At the DFT-PBEsol level, rhombohedral In2Hf2N (R-3m) (remark: without LO-TO splitting) shows a top optical phonon of 538 cm-1.

According to DFT-r2SCAN, monoclinic Al4Au4Sc2YLa (C2/m) (remark: without LO-TO splitting) has a top optical phonon of 336 cm-1.

At the PET-OMat-S (machine-learned potential) level, cubic Laves phase Cr2Nb (under uniaxial strain of +0.8% in the [001] direction) (remark: without LO-TO splitting) shows a top optical phonon of 388 cm-1.

At the DFT-r2SCAN level, hexagonal InPtZr (P-62m) (remark: without LO-TO splitting) shows a top optical phonon of 206 cm-1.

According to DFT-PBEsol, tetragonal SnAu2MgCa (I-4m2) (constrained to the SrMgAu2Sn lattice) (remark: without LO-TO splitting) has a top optical phonon of 226 cm-1.

According to DFT-HSE06, tetragonal Ni2B (I4/mcm) (at a pressure of 8 GPa) (remark: without LO-TO splitting) has a top optical phonon of 489 cm-1.

At the DFT-r2SCAN level, orthorhombic Al3InP2As2 (Amm2) (under uniaxial strain of +2.4% in the [100] direction) (remark: without LO-TO splitting) shows a top optical phonon of 399 cm-1.

According to SG4, MgPdCuGa (F-43m) (remark: without LO-TO splitting) has a top optical phonon of 290 cm-1.

At the r2SCAN+D3(BJ) level, rhombohedral La2SeF2Cl2 (R-3m) (remark: without LO-TO splitting) shows a top optical phonon of 323 cm-1.

At the DFT-PBEsol level, ScInN2 (P4/nmm) (remark: without LO-TO splitting) shows a top optical phonon of 588 cm-1.

According to DFT-PBEsol, InGa4P2As3 (R3m) (at 3 GPa) (remark: without LO-TO splitting) has a top optical phonon of 384 cm-1.

According to r2SCAN+D3(BJ), Ti2Sn3S7Se3 (P3m1) (remark: without LO-TO splitting) has a top optical phonon of 372 cm-1.

According to MACE-MPA-0 (machine-learned potential), Sc3Pt2Al (Immm) (-2% biaxial strain in the (001) plane) (remark: without LO-TO splitting) has a top optical phonon of 368 cm-1.

At the r2SCAN+D3(BJ) level, Cd4S3Se (P-4m2) (remark: without LO-TO splitting) shows a top optical phonon of 290 cm-1.

At the PET-MAD-S 1.6 (machine-learned potential) level, In2GaAl2As5 (I-4m2) (remark: without LO-TO splitting) shows a top optical phonon of 375 cm-1.

At the EAM (force field) level, orthorhombic PdPt5 (Cmmm) (sheared by +1.5% between the [001] and [100] axes) (remark: without LO-TO splitting) shows a top optical phonon of 180 cm-1.

At the DFT-PBEsol level, ω-Nb (P6/mmm) (remark: without LO-TO splitting) shows a top optical phonon of 199 cm-1.

According to DFT-r2SCAN, CsCl-type H4NF (sheared by +3% between the [110] and [001] axes) (remark: without LO-TO splitting) has a top optical phonon of 3192 cm-1. Experimentally, unstrained H4NF (P63mc) has a highest zone-centre phonon of 2876 cm⁻¹ (powder, Raman spectroscopy).

According to MACE-MPA-0 (machine-learned potential), MgScAlO4 (Imma) (remark: without LO-TO splitting) has a top optical phonon of 656 cm-1. When MgScAlO4 (alloy, R-3m) is measured, the highest zone-centre phonon is 840 cm⁻¹ (polarised Raman scattering).

According to DFT-r2SCAN, In5AlP6 (P-4m2) (remark: without LO-TO splitting) has a top optical phonon of 414 cm-1.

According to DFT-PBEsol, tetragonal Ni4Mn3Co (P4/mmm) (remark: not the ground state; without LO-TO splitting) has a top optical phonon of 285 cm-1.

According to DFT-r2SCAN, tetragonal Al2Ru (I4/mmm) (under uniaxial strain of +1.5% in the [001] direction) (remark: without LO-TO splitting) has a top optical phonon of 447 cm-1.

At the DFT-r2SCAN level, monoclinic BiAcNa2Se4 (P2/m) (remark: without LO-TO splitting) shows a top optical phonon of 169 cm-1.

According to DFT-PBEsol, WMo5Pt2 (P-4m2) (remark: without LO-TO splitting) has a top optical phonon of 263 cm-1.

At the DFT-PBEsol level, rhombohedral WNbTa2C3 (R3m) (remark: without LO-TO splitting) shows a top optical phonon of 696 cm-1.

According to HISS, tetragonal Al2YLa (P4/mmm) (remark: without LO-TO splitting) has a top optical phonon of 223 cm-1.

According to rVV10, monoclinic ReSeTe (Pm) (remark: without LO-TO splitting) has a top optical phonon of 243 cm-1.

According to DFT-r2SCAN, triclinic HgAgNaGeSSe3 (P1) (under biaxial strain of +2% in the (010) plane) (remark: without LO-TO splitting) has a top optical phonon of 359 cm-1.

At the vdW-DF-cx level, rhombohedral LaHBrI (R3m) (remark: without LO-TO splitting) shows a top optical phonon of 994 cm-1.

At the DFT-r2SCAN level, LiNiBr4 (I-4) (remark: not the ground state; without LO-TO splitting) shows a top optical phonon of 303 cm-1.

According to rigid-ion Morse (force field), Li2GeO3 (Cc) (remark: without LO-TO splitting) has a top optical phonon of 897 cm-1.

At the DFT-PBEsol level, NbCu3 (P63/mmc) (remark: without LO-TO splitting) shows a top optical phonon of 250 cm-1.